First-principles data

LuYTa$_{2}$O$_{8}$ (C2) | PBE | volumetric mass density 8.440 g/cm3 | average nearest-neighbour interatomic distance 1.969 Å | unit-cell parameter a 7.004 Å | c 5.079 Å | angle β between the conventional lattice vectors a and c 130.8 °
CdSc$_{2}$S$_{4}$ (P1) | LDA | volumetric mass density 3.215 g/cm3 | average nearest-neighbour interatomic distance 2.405 Å | unit-cell parameter a 6.736 Å | lattice constant b 6.874 Å | c 7.834 Å
Au$_{2}$HgInSn (P$\bar{6}$m2) | PBEsol | volumetric mass density 12.05 g/cm3 | average nearest-neighbour interatomic distance 2.797 Å | unit-cell parameter a 4.390 Å | c 13.68 Å | ⟨d$_{NN}$⟩ (Hg site, 7-fold coordination) 2.930 Å
CsTiOSe (Pmm2) | LDA | volumetric mass density 4.615 g/cm3 | average nearest-neighbour interatomic distance 2.267 Å | unit-cell parameter a 3.478 Å | lattice constant b 4.113 Å | c 6.936 Å | ⟨d$_{NN}$⟩ (O site, 2-fold coordination) 1.885 Å
GeSi$_{2}$O$_{6}$ (C222) | PBE | volumetric mass density 2.785 g/cm3 | average nearest-neighbour interatomic distance 1.637 Å | unit-cell parameter a 5.168 Å | lattice constant b 9.104 Å | c 5.698 Å
Sn$_{5}$S$_{2}$Te$_{3}$ (I4/mmm) | PBEsol | volumetric mass density 6.112 g/cm3 | average nearest-neighbour interatomic distance 2.906 Å | unit-cell parameter a 4.326 Å | c 30.22 Å | ⟨d$_{NN}$⟩ (Sn site, 6-fold coordination) 3.048 Å
fluorite-type strontium fluoride, ε$_{biax}$ = -0.75% in the (001) plane | PBEsol | volumetric mass density 4.390 g/cm3 | average nearest-neighbour interatomic distance 2.490 Å | shortest F–X distance (X in the first shell) 2.490 Å | distance from F to its farthest first-shell neighbor 2.490 Å | out-of-plane strain ε$_{⊥}$ for the (001) orientation 0.572 %; vs experiment: unstrained SrF2 (Fm-3m): density 4.24 g/cm³ (293 K)
WNb$_{2}$Mo$_{3}$Co$_{7}$ (R3m) | PBEsol | volumetric mass density 10.85 g/cm3 | average nearest-neighbour interatomic distance 2.466 Å | unit-cell parameter a 4.730 Å | c 25.35 Å | ⟨d$_{NN}$⟩ (W site, 16-fold coordination) 2.765 Å
Ru4GeSi3 (P21) | PBE | volumetric mass density 8.551 g/cm3 | average nearest-neighbour interatomic distance 2.410 Å | unit-cell parameter a 6.725 Å | lattice constant b 4.776 Å | c 6.786 Å | angle β between the conventional lattice vectors a and c 90.02 °
PbSi$_{3}$O$_{8}$ (C2) | PBEsol | volumetric mass density 3.776 g/cm3 | average nearest-neighbour interatomic distance 1.664 Å | unit-cell parameter a 7.101 Å | lattice constant b 7.049 Å | c 7.371 Å | angle β between the conventional lattice vectors a and c 90.76 °
LaTiNSe2 (I212121) | PBEsol | volumetric mass density 6.154 g/cm3 | average nearest-neighbour interatomic distance 2.374 Å | unit-cell parameter a 6.197 Å | lattice constant b 6.377 Å | c 9.796 Å | ⟨d$_{NN}$⟩ (Se site, 2-fold coordination) 2.618 Å
Cu$_{6}$TaNbSe$_{8}$ (P$\bar{4}$2m) | PBEsol | volumetric mass density 6.067 g/cm3 | average nearest-neighbour interatomic distance 2.434 Å | unit-cell parameter a 5.605 Å | c 11.21 Å | ⟨d$_{NN}$⟩ (Se site, 4-fold coordination) 2.436 Å
CuWN$_{2}$ (P6$_{3}$/mmc) | PBEsol | volumetric mass density 11.78 g/cm3 | average nearest-neighbour interatomic distance 2.115 Å | unit-cell parameter a 2.903 Å | c 10.64 Å | ⟨d$_{NN}$⟩ (W site, 6-fold coordination) 2.089 Å
NbHfSi$_{2}$ (Pmmn) | PBEsol | volumetric mass density 8.308 g/cm3 | average nearest-neighbour interatomic distance 2.624 Å | unit-cell parameter a 3.666 Å | lattice constant b 7.535 Å | c 4.740 Å | ⟨d$_{NN}$⟩ (Nb site, 12-fold coordination) 2.885 Å
Ni$_{2}$OSe (R$\bar{3}$m) | PBEsol | volumetric mass density 7.759 g/cm3 | average nearest-neighbour interatomic distance 2.194 Å | unit-cell parameter a 3.164 Å | c 15.73 Å | ⟨d$_{NN}$⟩ (Ni site, 6-fold coordination) 2.255 Å
MnTa (Cmmm) | PBEsol | volumetric mass density 13.82 g/cm3 | average nearest-neighbour interatomic distance 2.537 Å | unit-cell parameter a 3.129 Å | lattice constant b 4.535 Å | c 3.994 Å | ⟨d$_{NN}$⟩ (Mn site, 8-fold coordination) 2.646 Å
Al$_{5}$InN$_{6}$ (P2/m) | PBE | volumetric mass density 4.998 g/cm3 | average nearest-neighbour interatomic distance 2.049 Å | unit-cell parameter a 5.149 Å | lattice constant b 2.959 Å | c 7.280 Å | angle β between the conventional lattice vectors a and c 90.04 °
Ba$_{2}$FeTeO$_{6}$ (Fm$\bar{3}$m) | PBEsol | volumetric mass density 6.749 g/cm3 | average nearest-neighbour interatomic distance 2.207 Å | unit-cell parameter a 8.170 Å | ⟨d$_{NN}$⟩ (Ba site, 12-fold coordination) 2.888 Å
In2GaSb2As (P3m1) | PBEsol | volumetric mass density 5.606 g/cm3 | average nearest-neighbour interatomic distance 2.651 Å | unit-cell parameter a 4.418 Å | c 10.83 Å | ⟨d$_{NN}$⟩ (Sb site, 4-fold coordination) 2.728 Å
cubic SRO | PBEsol | volumetric mass density 6.590 g/cm3 | average nearest-neighbour interatomic distance 2.115 Å | unit-cell parameter a 3.907 Å | minimum pair distance r$_{min}$ around Ru sites 1.954 Å; vs experiment: SrRuO3 (orthorhombic, Pnma): density 6.484 g/cm³
Ni$_{4}$MnFe$_{3}$ (I4/mmm) | PBE | volumetric mass density 8.238 g/cm3 | average nearest-neighbour interatomic distance 2.528 Å | unit-cell parameter a 5.101 Å | c 7.084 Å | ⟨d$_{NN}$⟩ (Fe site, 12-fold coordination) 2.535 Å
vacancy-ordered double perovskite Cs2PtCl6 (Fm-3m) | r2SCAN | volumetric mass density 4.075 g/cm3 | average nearest-neighbour interatomic distance 2.632 Å | unit-cell parameter a 10.32 Å | mean radius of the first coordination shell around the chlorine site 2.340 Å; vs experiment: density 4.197 g/cm³, a = 10.215 Å (299 K, X-ray powder diffraction)
MgMn (Pm-3m) | PBEsol (remark: not the ground state) | volumetric mass density 4.016 g/cm3 | average nearest-neighbour interatomic distance 2.771 Å | unit-cell parameter a 3.200 Å | ⟨d$_{NN}$⟩ (Mn site, 8-fold coordination) 2.771 Å
PtPd3Si4 (Amm2) | PBEsol | volumetric mass density 9.248 g/cm3 | average nearest-neighbour interatomic distance 2.445 Å | unit-cell parameter a 3.348 Å | lattice constant b 6.770 Å | c 9.927 Å | mean radius of the first coordination shell around the palladium site 2.686 Å
Pb2ZnBr6 (I4/mmm) | rVV10 | volumetric mass density 6.047 g/cm3 | average nearest-neighbour interatomic distance 2.845 Å | unit-cell parameter a 5.162 Å | c 19.77 Å | mean radius of the first coordination shell around the bromine site 3.280 Å
φ-AgIn2 (I4/mcm), +0.8% biaxial strain in the (001) plane | r2SCAN | volumetric mass density 8.254 g/cm3 | average nearest-neighbour interatomic distance 2.932 Å
rock-salt yttrium nitride, ε$_{biax}$ = -1.6% in the (001) plane | r2SCAN | volumetric mass density 5.963 g/cm3 | average nearest-neighbour interatomic distance 2.409 Å | shortest N–X distance (X in the first shell) 2.409 Å | distance from N to its farthest first-shell neighbor 2.469 Å | out-of-plane strain ε$_{⊥}$ for the (001) orientation 0.863 %; vs experiment: unstrained YN (cubic, Fm-3m): density 5.9 g/cm³ (theoretical (fully dense) density)
HVO$_{2}$ (Cmcm) | r2SCAN | volumetric mass density 4.054 g/cm3 | average nearest-neighbour interatomic distance 1.613 Å | unit-cell parameter a 2.940 Å | lattice constant b 11.75 Å | c 3.980 Å | ⟨d$_{NN}$⟩ (V site, 6-fold coordination) 2.018 Å; vs experiment: HVO2 (montroseite, Pnma): density 4 g/cm³
CdHgZnSe3 (Cm) | r2SCAN | volumetric mass density 6.331 g/cm3 | average nearest-neighbour interatomic distance 2.524 Å | unit-cell parameter a 14.05 Å | lattice constant b 4.219 Å | c 6.024 Å | angle β between the conventional lattice vectors a and c 115.3 °
MgCu$_{2}$O$_{3}$ (Imm2) | PBE | volumetric mass density 4.650 g/cm3 | average nearest-neighbour interatomic distance 1.971 Å | unit-cell parameter a 3.345 Å | lattice constant b 9.954 Å | c 4.276 Å | ⟨d$_{NN}$⟩ (Cu site, 4-fold coordination) 1.976 Å
InB$_{3}$N$_{4}$ (Imm2) | PBE+D3(BJ) | volumetric mass density 3.679 g/cm3 | average nearest-neighbour interatomic distance 1.525 Å | unit-cell parameter a 2.687 Å | lattice constant b 13.34 Å | c 5.118 Å | ⟨d$_{NN}$⟩ (In site, 3-fold coordination) 1.887 Å
MnCoNi$_{6}$ (P4/mmm) | PBE | volumetric mass density 8.643 g/cm3 | average nearest-neighbour interatomic distance 2.482 Å | unit-cell parameter a 5.014 Å | c 3.561 Å | ⟨d$_{NN}$⟩ (Co site, 12-fold coordination) 2.496 Å